DFT results

Compound; Space group; System; Functional; Remark; Result; observed
tetragonal LiAl; #141; Mg(Li), -0.75% biaxial strain in the (001) plane, 1/16 doping; DFT-r2SCAN; -; density of states within about 0.4 eV of the Fermi level 0.187 states/eV per atom; -
MgHgZnTe3; P3m1; (11-20) surface, 9.0 Å film; DFT-PBEsol; -; electron affinity 3.87 eV; -
orthorhombic ordered Hf0.5Ti0.5Si; #26; (010) facet, thickness t = 15.4 Å; SevenNet-l3i5 (machine-learned potential); -; surface energy 2.12 J/m2; -
monoclinic NbWS2Se2; #8; -; PBE+D3(BJ); -; "lattice constant a 12.20 Å; lattice constant b 3.297 Å; lattice constant c 5.722 Å; density 7.284 g/cm³; mean distance to the nearest neighbour 2.460 Å; β of the conventional cell 98.96 °"; -
rhombohedral Sb2SeTe2; #160; -; HSEsol; -; calculated smallest direct gap 0.287 eV; Sb2SeTe2 (alloy, R-3m): band gap = 0.38 eV (4.2 K, infrared transmission)
rhombohedral ordered Sn0.5Ge0.25Si0.25; #160; (11-20) facet, 4.3 Å thick hydrogen-passivated film; DFT-PBE; -; ionization energy 5.00 eV; -
Si; -; (111) facet, 12.6 Å thick hydrogen-passivated film; WC; -; calculated smallest direct gap 1.603 eV; bulk Si (diamond, Fd-3m): smallest direct gap = 3.4 eV (approximate)
tetragonal ordered SnSe0.5S0.5; #123; -; DFT-HSE06; doubtful: it includes the strain energy of another functional's geometry; energy of mixing from SnSe and SnS in the Fm-3m structure 14.64 meV/atom; -
trigonal NiCu2Al3; #164; (10-10) facet, thickness t = 7.1 Å; EAM (force field); -; surface energy 1.24 J/m2; -
Ga3Al2Sb5; Imm2; -; DFT-PBEsol; -; volume 28.9 Å³/atom; -
cubic ordered Al0.25In0.75; #221; -; DFT (LDA); -; density of states within about 0.4 eV of the Fermi level 0.457 states/eV per atom; -
orthorhombic Al2GaAs3; #36; -; GFN1-xTB (tight binding); -; "shear modulus (Hill average) 29.33 GPa; Young's modulus (Hill average) 76.23 GPa; highest zone-centre vibration of the computed cell 334.3 cm⁻¹; energy of mixing from GaAs and AlAs in the P63mc structure -26.32 meV/atom"; -